{"compound": "MnFeSe2", "space_group": "P-4m2", "system": "-1.2% biaxial strain in the (001) plane", "method": "rev-vdW-DF2", "lattice constant a [Å]": 3.499, "lattice constant c [Å]": 5.832, "density [g/cm³]": 6.251, "mean distance to the nearest neighbour [Å]": 2.376, "shortest distance from Fe to its first shell of neighbours [Å]": 2.376, "longest distance from Fe to its first shell of neighbours [Å]": 2.474}
{"compound": "LiBSe2", "space_group": "R3m", "method": "PBE+D3(BJ)", "lowest optical phonon at the zone centre (negative if imaginary) [cm⁻¹]": 60.66}
{"compound": "GeHf5N8", "space_group": "Pm", "method": "optB86b-vdW", "computed smallest direct gap [eV]": 1.292}
{"compound": "SnSiGe2", "space_group": "P-4m2", "system": "-3% uniaxial strain along [100]", "method": "GFN1-xTB (tight binding)", "volume [Å³/atom]": 25}
{"compound": "Li2VNbO6", "space_group": "R3", "method": "PBE+U", "computed smallest direct gap [eV]": 2.844}
{"compound": "Ge2N2O", "space_group": "Cmc21", "system": "+1.5% biaxial strain in the (001) plane, other dimensions held", "method": "PW91", "remark": "doubtful", "hole mass (harmonic mean over directions) [m_e]": 1.562}
{"compound": "Al3PAs2", "space_group": "P3m1", "system": "+1.5% biaxial strain in the (11-20) plane", "method": "PBEsol", "remark": "doubtful", "mean electron effective mass [m_e]": 0.33}
{"compound": "PbSrSn2O6", "space_group": "P-6m2", "system": "at 6 GPa", "method": "HSE06@PBE", "computed smallest direct gap [eV]": 4.309}
{"compound": "HfWN2", "space_group": "P-6m2", "method": "PBE", "lattice constant a [Å]": 2.947, "lattice constant c [Å]": 5.908, "density [g/cm³]": 14.58, "mean distance to the nearest neighbour [Å]": 2.211}
{"compound": "Ni", "method": "LDA (VWN)", "remark": "doubtful", "largest spin moment on one atom [μB]": 0.000, "measured": "ordered moment = 0.62 μB (for Ni, neutron scattering)"}
{"compound": "AgCu2Sn", "space_group": "F-43m", "method": "PBEsol", "volume [Å³/atom]": 16}
{"compound": "WS2", "space_group": "P63/mmc", "system": "+1% uniaxial strain along [11-20]", "method": "PET-MAD-S 1.6+D3(BJ) (machine-learned potential)", "volume [Å³/atom]": 18, "measured": "unstrained WS2 (P63/mmc): volume = 17.68 Å³/atom (diffraction)"}
{"compound": "CaPbTe2", "space_group": "P4/mmm", "method": "PBE", "remark": "doubtful", "hole mass (harmonic mean over directions) [m_e]": 0.144}
{"compound": "La3ScGe3", "space_group": "P-6m2", "method": "LDA", "remark": "doubtful", "density of states within about 0.2 eV of the Fermi level [states/eV per atom]": 0.401}
{"compound": "NbW3S3Se5", "space_group": "Cm", "method": "PBE+D3(BJ)", "lattice constant a [Å]": 25.57, "lattice constant b [Å]": 3.267, "lattice constant c [Å]": 5.656, "density [g/cm³]": 8.168, "mean distance to the nearest neighbour [Å]": 2.469, "β of the conventional cell [°]": 102.3}
{"compound": "NbN", "space_group": "Fm-3m", "method": "PBE", "mean Fermi velocity [10⁵ m/s]": 8.643, "shear modulus (Hill average) [GPa]": 123.0, "Young's modulus (Hill average) [GPa]": 325.9, "elastic constant C11 [GPa]": 648.4, "elastic constant C12 [GPa]": 140.9, "elastic constant C44 [GPa]": 72.24, "measured": "shear modulus = 165 GPa (Voigt average of elastic constants measured by neutron scattering), Young's modulus = 360 GPa (cubic, 298 K), C11 = 608 GPa (295 K, neutron scattering), C12 = 134 GPa (295 K, neutron scattering), C44 = 117 GPa (295 K, neutron scattering)"}
{"compound": "Mn3Co3Pt2", "space_group": "P4mm", "system": "+2% biaxial strain in the (001) plane", "method": "LDA", "remark": "not the ground state", "density of states within about 0.2 eV of the Fermi level [states/eV per atom]": 1.136, "spin polarisation near the Fermi level [%]": -36.05, "largest spin moment on one atom [μB]": 3.456}
{"compound": "Li2TeO3", "space_group": "Cc", "system": "+1% biaxial strain in the (100) plane", "method": "PBE", "computed smallest direct gap [eV]": 3.125}
{"compound": "C54-TiSi2", "system": "+2% biaxial strain in the (001) plane", "method": "rSCAN", "density of states within about 0.2 eV of the Fermi level [states/eV per atom]": 0.329}
{"compound": "TiN", "method": "PBE", "density [g/cm³]": 5.366, "mean distance to the nearest neighbour [Å]": 2.123, "lattice constant a [Å]": 4.247, "mean distance from the N site to its 6 nearest neighbours [Å]": 2.123, "measured": "density = 5.4 g/cm³ (cubic, 293 K), a = 4.23 Å"}
{"compound": "FeCoPd2B2", "space_group": "Fmm2", "method": "PET-OMat-S (machine-learned potential)", "lowest optical phonon at the zone centre (negative if imaginary) [cm⁻¹]": -191.5}
{"compound": "Ca2Bi2Te5", "space_group": "P-3m1", "method": "rVV10", "formation energy [eV/atom]": -0.6}
{"compound": "Zr2N2O", "space_group": "P21/m", "method": "PBE", "volume [Å³/atom]": 13}
{"compound": "B1 ZnO", "system": "+3% biaxial strain in the (001) plane", "method": "LDA", "computed smallest direct gap [eV]": 2.424, "measured": "unstrained ZnO (P63mc): band gap = 3.3 eV (298 K)"}